| Formula | Space group | Case | Theory | Remark | Result | observed |
|---|---|---|---|---|---|---|
| B82-Zr2Al | P63/mmc | (11-20) surface, 7.3 Å film | GGA-PBEsol | - | surface energy 1.88 J/m² | - |
| orthorhombic Al₂AsGaSb₂(1 0 0) surface | Imm2 | 10.7 Å film | r2SCAN+D3(BJ) | - | ionization potential 5.15 eV | - |
| MgZnO2 | P3m1 | (11-20) surface, 6.6 Å film | GGA-PBE | - | electron affinity 3.56 eV | - |
| 2H-Se₂W | - | bromine-on-selenium substitution (Br_Se), under +1% of biaxial strain in the (0001) plane, 6.25% Br | HSEsol | doubtful: the k-mesh, or the interpolation on it, may be too coarse | calculated widest gap near the Fermi level 0.661 eV; net spin moment of the cell 1 μB; largest spin moment on one atom 0.305 μB | undoped Se2W (2H, P63/mmc): band gap = 1.3 eV (time-resolved ARPES) |